{"formula": "CdSiPAs(010) surface", "sg": "Cc", "case": "8.1 Å film", "xc": "PBEsol", "ionization potential [eV]": 5.19}
{"formula": "Cs2CuMnCl6", "sg": "I4/mmm", "case": "(100) surface, 10.8 Å film", "xc": "HSE06", "ionization potential [eV]": 5.86}
{"formula": "Nb3Te4", "sg": "P63/m", "xc": "r²SCAN", "lattice parameter a [Å]": 10.80, "lattice parameter c [Å]": 3.666, "expt.": "a = 10.671, c = 3.647 Å"}
{"formula": "SrCaCd2P3", "sg": "Cm", "xc": "PBEsol", "average volume per atom [A^3/atom]": 22.7}
{"formula": "NbRu2Al", "sg": "Fm-3m", "case": "Sb substituting for Ru, 25% Sb", "xc": "LDA", "electronic density of states near the Fermi level (within about 0.4 eV) [states/eV per atom]": 0.499}
{"formula": "Hf2Ge", "sg": "I4/mcm", "case": "Mg incorporated on the Hf sublattice (Mg_Hf), 1 in 16", "xc": "optB88-vdW", "remark": "doubtful: it includes the strain energy of another functional's geometry", "substitution energy E_sub [eV]": 1.80}
{"formula": "RaCa2Sb2", "sg": "P-3m1", "case": "Te incorporated on the Sb sublattice (Te_Sb), 1 in 12", "xc": "PBEsol", "substitution energy E_sub [eV]": -0.51}
{"formula": "A15 Nb3Te", "case": "I incorporated on the Te sublattice (I_Te), 1 in 8", "xc": "optB86b-vdW", "electronic density of states near the Fermi level (within about 0.4 eV) [states/eV per atom]": 0.567}
{"formula": "Ag2HgGeS2Se2", "sg": "C2", "xc": "r²SCAN", "theoretical widest DOS gap near the Fermi level EF [eV]": 0.363, "theoretical gap between the highest occupied and lowest unoccupied levels [eV]": 0.363}
{"formula": "Mg2NiPdO6", "sg": "R3", "xc": "HSE06", "formation energy per atom [eV atom⁻¹]": -1.46}
{"formula": "CsAgTeS3", "sg": "P21/c", "xc": "DD-RSH-CAM", "theoretical widest DOS gap near the Fermi level EF [eV]": 3.650, "theoretical gap between the highest occupied and lowest unoccupied levels [eV]": 3.650, "expt.": "CsAgTeS3 (β-KAgTeS3 type): band gap 2.4 eV"}
{"formula": "V5Al4(110) surface", "sg": "I4/mmm", "case": "18.4 Å film", "xc": "HISS", "WF [eV]": 4.70}
{"formula": "Pt2SSe2Te", "sg": "Pm", "xc": "HSE06+D3(BJ)", "electronic density of states near the Fermi level (within about 0.4 eV) [states/eV per atom]": 0.186}
{"formula": "Hf2Ti2Al3", "sg": "Cmmm", "case": "neutral Al monovacancy (V_Al), 28-atom cell, from the pure elements", "xc": "HSE06", "remark": "doubtful: it includes the strain energy of another functional's geometry", "formation energy [eV]": 2.90}
{"formula": "Cs2TeCl4Br2", "sg": "I4/mmm", "xc": "PBEsol", "hole effective mass (harmonic mean over directions) [m₀]": 1.460, "modulus of rigidity (Hill average) [GPa]": 6.17, "VRH Young's modulus [GPa]": 15.57, "C11 [GPa]": 19.77, "C12 [GPa]": 5.43}
{"formula": "α-Sr2VO4", "sg": "I4/mmm", "case": "Cl substituting for O (next to 1 V), 1 in 20", "xc": "HSE06", "electronic density of states near the Fermi level (within about 0.4 eV) [states/eV per atom]": 0.044, "spin polarisation near the Fermi level [%]": 99.76, "net μ_spin per cell [Bohr magnetons]": 6, "maximum spin magnetic moment on a single atom [Bohr magnetons]": 1.031}
{"formula": "Nb2WTiC4", "sg": "R3m", "case": "(11-20) surface, 7.7 Å film", "xc": "PBEsol", "electronic density of states near the Fermi level (within about 0.2 eV) [states/eV per atom]": 0.511}
{"formula": "rock salt americium phosphide(001) surface", "case": "11.3 Å film", "xc": "PBEsol+D4", "WF [eV]": 3.69}
{"formula": "CuSn2As3(010) surface", "sg": "Cc", "case": "18.7 Å film", "xc": "PBEsol", "E_surf [J m-2]": 0.66}
{"formula": "aluminum nitride", "sg": "P42/mnm", "xc": "vdW-DF-cx", "average volume per atom [A^3/atom]": 11.0, "expt.": "AlN (P63mc): volume 10.43 Å³/atom (diffraction)"}
{"formula": "TiCrIrZn", "sg": "F-43m", "case": "(110) surface, 8.5 Å film", "xc": "PBEsol", "theoretical electronic band gap [eV]": 0.00}
{"formula": "Ti2FeRuAl4", "sg": "P-4m2", "xc": "PBEsol", "average volume per atom [A^3/atom]": 13.7}
{"formula": "IrGaAl4(010) surface", "sg": "I41/amd", "case": "10.5 Å film", "xc": "r2SCAN+rVV10+SOC", "remark": "doubtful: it includes the strain energy of another functional's geometry", "E_surf [J m-2]": 1.60}
{"formula": "Y4ScSb5", "sg": "I4/m", "xc": "PBEsol", "electronic density of states near the Fermi level (within about 0.2 eV) [states/eV per atom]": 0.161, "modulus of rigidity (Hill average) [GPa]": 37.01, "VRH Young's modulus [GPa]": 93.69, "C11 [GPa]": 145.8, "C12 [GPa]": 36.16, "C13 [GPa]": 18.32}